Calculated properties

According to DFT-PBEsol, Ba2Cu2In [Immm] has a bulk modulus of 37 GPa. At the PET-OMat-S (machine-learned potential) level, Zn₂SnGeAs₄ [I4̄, No. 82] shows a volume of 24.9 Å³ per atom. According to vdW-DF3-opt1, Nb3Rh [Fm-3m] has a volume of 16.5 Å³ per atom. When Nb3Rh (Pm-3n) is measured, the volume is 16.73 Å³/atom (diffraction). At the AM05 level, Y₂TeH₄ [R3̄m, No. 166] shows a hole mass (harmonic mean over directions) of 0.103 m_e. According to HLE17, MgAg₂GeSSe₃ [Cm, No. 8] has a calculated smallest direct gap of 1.058 eV. At the DD-PBE0 level, Zr2Pt2GaSb [I-42d] (+2.4% uniaxial strain along [110], other dimensions held) shows a calculated smallest direct gap of 1.180 eV. According to DFT (r2SCAN), HfV₃P₂ [I4mm, No. 107] has a lattice constant a of 3.552 Å, a lattice constant c of 13.27 Å, a density of 7.802 g/cm³, a mean distance to the nearest neighbour of 2.501 Å, a shortest distance from Hf to its first shell of neighbours of 2.513 Å and a longest distance from Hf to its first shell of neighbours of 2.587 Å. At the DFT-PBEsol level, BaCu₂SiSe₂Te₂ [C2, No. 5] shows a volume of 26.3 Å³ per atom.